We ran r²SCAN+rVV10 on orthorhombic YbY₂Se₄ (space group Pnma, #62) and found that its average QTAIM atomic volume of Yb is 16.9 Å³, its average QTAIM atomic volume of Y is 15.2 Å³ and its average QTAIM atomic volume of Se is 33.8 Å³.

When monazite EuPO₄ is calculated with r2SCAN, the bulk modulus K is 117 GPa. Experimentally, it has a bulk modulus of 127 GPa (polycrystal).